formula & space group & theory & remark & result & measured \\
\hline
monoclinic iron(III) titanate (Fe$_{2}$TiO$_{5}$) & No. 12 & r2SCAN+U & - & maximum magnetic moment on an individual atom 3.92 μB; saturation magnetic polarisation J$_{s}$ 0.00 T; energy advantage of parallel spin alignment over the best alternative arrangement -218 meV per magnetic atom & - \\
orthorhombic Co$_{2}$NiB$_{2}$ & No. 65 & DFT-r2SCAN & - & maximum magnetic moment on an individual atom 0.88 μB; saturation magnetic polarisation J$_{s}$ 0.51 T; modulus of the electron spin polarization P(E$_{F}$) 13 %; energy advantage of parallel spin alignment over the best alternative arrangement 13 meV per magnetic atom & - \\
tetragonal BiCu$_{2}$O$_{3}$ & No. 139 & r2SCAN+rVV10 & - & maximum magnetic moment on an individual atom 0.38 μB; saturation magnetic polarisation J$_{s}$ 0.00 T; modulus of the electron spin polarization P(E$_{F}$) 0.00 %; energy advantage of parallel spin alignment over the best alternative arrangement -22.6 meV per magnetic atom & - \\
trigonal Y$_{4}$InN$_{5}$ & No. 156 & DFT-r2SCAN & - & maximum magnetic moment on an individual atom 0.24 μB; saturation magnetic polarisation J$_{s}$ 0.01 T; modulus of the electron spin polarization P(E$_{F}$) 61 %; energy advantage of parallel spin alignment over the best alternative arrangement 5 meV per magnetic atom & - \\
LaTiAg6 & P3m1 & DFT-r2SCAN & - & maximum magnetic moment on an individual atom 0.52 μB; saturation magnetic polarisation J$_{s}$ 0.00 T; modulus of the electron spin polarization P(E$_{F}$) 4 % & - \\
triclinic CrVF$_{8}$ & No. 2 & r2SCAN+U & - & maximum magnetic moment on an individual atom 2.38 μB; saturation magnetic polarisation J$_{s}$ 0.00 T; energy advantage of parallel spin alignment over the best alternative arrangement -6 meV per magnetic atom & - \\
Cu2TaO4 & Pnma & r2SCAN+rVV10 & the magnetic order is undecided & maximum magnetic moment on an individual atom 0.61 μB; saturation magnetic polarisation J$_{s}$ 0.15 T; energy advantage of parallel spin alignment over the best alternative arrangement 1 meV per magnetic atom & - \\
monoclinic Li$_{5}$Mn$_{2}$P$_{3}$O$_{6}$ & No. 3 & DFT-HSE06 & - & maximum magnetic moment on an individual atom 4.20 μB; saturation magnetic polarisation J$_{s}$ 0.00 T; energy advantage of parallel spin alignment over the best alternative arrangement -337 meV per magnetic atom & - \\
monoclinic BiRuF$_{7}$ & No. 14 & r2SCAN+rVV10 & - & maximum magnetic moment on an individual atom 1.13 μB; saturation magnetic polarisation J$_{s}$ 0.00 T; energy advantage of parallel spin alignment over the best alternative arrangement -8 meV per magnetic atom & - \\
orthorhombic Ti$_{2}$AuGa & No. 63 & DFT-r2SCAN & the magnetic order is undecided & maximum magnetic moment on an individual atom 0.89 μB; saturation magnetic polarisation J$_{s}$ 0.00 T; modulus of the electron spin polarization P(E$_{F}$) 0.00 %; energy advantage of parallel spin alignment over the best alternative arrangement -3 meV per magnetic atom & - \\
orthorhombic BaIn$_{2}$RuO$_{6}$ & No. 62 & DFT-r2SCAN & - & maximum magnetic moment on an individual atom 1.18 μB & - \\
Na2MnO4 & Cmcm & r2SCAN+U & the magnetic order is undecided & maximum magnetic moment on an individual atom 0.84 μB; saturation magnetic polarisation J$_{s}$ 0.12 T; energy advantage of parallel spin alignment over the best alternative arrangement 0.0 meV per magnetic atom & - \\
triclinic CuAuO(SeO$_{3}$) & No. 2 & r2SCAN+rVV10 & - & maximum magnetic moment on an individual atom 0.65 μB; saturation magnetic polarisation J$_{s}$ 0.00 T; energy advantage of parallel spin alignment over the best alternative arrangement -13 meV per magnetic atom & - \\
La6NbNi & Pmmn & DFT-r2SCAN & the magnetic order is undecided & maximum magnetic moment on an individual atom 0.12 μB; saturation magnetic polarisation J$_{s}$ 0.02 T; modulus of the electron spin polarization P(E$_{F}$) 3 % & - \\
triclinic BaCoGaN$_{2}$ & No. 2 & DFT-r2SCAN & - & maximum magnetic moment on an individual atom 1.69 μB; saturation magnetic polarisation J$_{s}$ 0.00 T; modulus of the electron spin polarization P(E$_{F}$) 0.00 %; energy advantage of parallel spin alignment over the best alternative arrangement -100 meV per magnetic atom & - \\
monoclinic SnVO$_{3}$F & No. 4 & r2SCAN+rVV10 & - & maximum magnetic moment on an individual atom 1.45 μB; saturation magnetic polarisation J$_{s}$ 0.00 T; energy advantage of parallel spin alignment over the best alternative arrangement -4 meV per magnetic atom & - \\
Fe8VS8 & Fm-3m & DFT-r2SCAN & - & maximum magnetic moment on an individual atom 3.14 μB; saturation magnetic polarisation J$_{s}$ 0.00 T; modulus of the electron spin polarization P(E$_{F}$) 0.00 %; energy advantage of parallel spin alignment over the best alternative arrangement -127 meV per magnetic atom & - \\
Cu3OCl2 & C2/c & r2SCAN+U & the magnetic order is undecided & maximum magnetic moment on an individual atom 0.55 μB; saturation magnetic polarisation J$_{s}$ 0.00 T; modulus of the electron spin polarization P(E$_{F}$) 0.00 %; energy advantage of parallel spin alignment over the best alternative arrangement -2.6 meV per magnetic atom & - \\
triclinic Cu$_{2}$ZnMn(AsO$_{4}$)$_{2}$ & No. 2 & r2SCAN+U & - & maximum magnetic moment on an individual atom 4.17 μB; saturation magnetic polarisation J$_{s}$ 0.00 T; energy advantage of parallel spin alignment over the best alternative arrangement -2 meV per magnetic atom & - \\
monoclinic chromium phosphorus tetrasulfide (CrPS$_{4}$) & No. 12 & r2SCAN+rVV10 & - & maximum magnetic moment on an individual atom 2.72 μB; saturation magnetic polarisation J$_{s}$ 0.00 T; energy advantage of parallel spin alignment over the best alternative arrangement -1 meV per magnetic atom & ordered moment = 2.8 μB (for Cr, 3 K, neutron powder diffraction) \\
hexagonal FeRhO$_{3}$ & No. 194 & DFT-HSE06 & - & maximum magnetic moment on an individual atom 3.75 μB; saturation magnetic polarisation J$_{s}$ 0.00 T; energy advantage of parallel spin alignment over the best alternative arrangement -274 meV per magnetic atom & - \\
Sc2Ge & Cmcm & DFT-r2SCAN & the magnetic order is undecided & maximum magnetic moment on an individual atom 0.16 μB; saturation magnetic polarisation J$_{s}$ 0.00 T; modulus of the electron spin polarization P(E$_{F}$) 0.00 %; energy advantage of parallel spin alignment over the best alternative arrangement -1 meV per magnetic atom & - \\
rhombohedral NiCr$_{2}$GeO$_{6}$ & No. 146 & r2SCAN+U & - & maximum magnetic moment on an individual atom 2.39 μB; saturation magnetic polarisation J$_{s}$ 0.24 T; energy advantage of parallel spin alignment over the best alternative arrangement -41 meV per magnetic atom & - \\
tetragonal Cr$_{5}$B$_{4}$ & No. 83 & DFT-r2SCAN & - & maximum magnetic moment on an individual atom 1.21 μB; saturation magnetic polarisation J$_{s}$ 0.34 T; modulus of the electron spin polarization P(E$_{F}$) 64 % & - \\
triclinic CuNbCO$_{5}$ & No. 2 & r2SCAN+rVV10 & the magnetic order is undecided & maximum magnetic moment on an individual atom 0.70 μB; saturation magnetic polarisation J$_{s}$ 0.00 T; energy advantage of parallel spin alignment over the best alternative arrangement -36 meV per magnetic atom & - \\
monoclinic SrCaMnTiO$_{6}$ & No. 7 & DFT-r2SCAN & - & maximum magnetic moment on an individual atom 2.43 μB; saturation magnetic polarisation J$_{s}$ 0.00 T; energy advantage of parallel spin alignment over the best alternative arrangement -21.5 meV per magnetic atom & - \\
monoclinic BiNi$_{2}$AlO$_{6}$ & No. 14 & r2SCAN+U+rVV10 & - & maximum magnetic moment on an individual atom 1.50 μB; saturation magnetic polarisation J$_{s}$ 0.23 T; modulus of the electron spin polarization P(E$_{F}$) 99 %; energy advantage of parallel spin alignment over the best alternative arrangement 9 meV per magnetic atom & - \\
VMoO5 & P4/n & r2SCAN+U & - & maximum magnetic moment on an individual atom 0.66 μB; saturation magnetic polarisation J$_{s}$ 0.00 T; energy advantage of parallel spin alignment over the best alternative arrangement -13 meV per magnetic atom & ordered moment = 0.41 μB (for V, 2 K, neutron powder diffraction) \\
triclinic CuNi$_{2}$CrO$_{6}$ & No. 2 & r2SCAN+U & - & maximum magnetic moment on an individual atom 1.71 μB; saturation magnetic polarisation J$_{s}$ 0.55 T & - \\
CmOI & Pmmn & r2SCAN+rVV10 & - & maximum magnetic moment on an individual atom 6.34 μB; saturation magnetic polarisation J$_{s}$ 0.00 T; energy advantage of parallel spin alignment over the best alternative arrangement -26 meV per magnetic atom & - \\
monoclinic MnRu$_{2}$Se$_{5}$ & No. 4 & r2SCAN+rVV10 & - & maximum magnetic moment on an individual atom 4.26 μB; saturation magnetic polarisation J$_{s}$ 0.00 T; energy advantage of parallel spin alignment over the best alternative arrangement -192 meV per magnetic atom & - \\
LaFe4Si2 & Cmmm & DFT-r2SCAN & - & maximum magnetic moment on an individual atom 2.69 μB; saturation magnetic polarisation J$_{s}$ 1.02 T; modulus of the electron spin polarization P(E$_{F}$) 15 %; energy advantage of parallel spin alignment over the best alternative arrangement 25 meV per magnetic atom & - \\